Calculated properties

With DFT (PBEsol), we obtain for YbVO4 (Cmcm, #63) a ΔE(f → empty bands) in the Hubbard-I limit of 7.2 eV.
With r2SCAN+rVV10, we obtain for Al3O3(BO3) (P-3, #147) a magnetic moment of 0.0 μ_B/atom.
Calculations on Sr2Mn2O5 (Pbam, #55) with r2SCAN+U yield a V/N of 13 Å³/atom. In the lab, Sr2Mn2O5 (Pbam) shows a volume of 12.58 Å³/atom (diffraction).
Calculations on MoP2 (Cmc21, #36) with r2SCAN meta-GGA yield an average energy of the filled Mo d states of -3.13 eV.
Calculations on Fe3OsO8 (P-3m1, #164) with r2SCAN+U yield a maximum local magnetic moment of 3.86 μB, a saturation magnetic polarisation Js of 1.27 T, a Fermi-level spin polarization magnitude of 98 % and an energetic preference for ferromagnetism over the lowest-lying alternative ordering of 12 meV per magnetic atom.
Calculations on Ba2EuBiO6 (P-1) with DFT (PBEsol) yield a ΔE(f → empty bands) in the Hubbard-I limit of 6.3 eV.
Calculations on TaSe2Cl2 (C2/m, #12) with HSE06 hybrid DFT yield a computed lowest direct bandgap of 1.27 eV.
With vdW-DF-cx, we obtain for TlAu3Se2 (P-3m1) a magnetic moment of 0.0 μ_B/atom.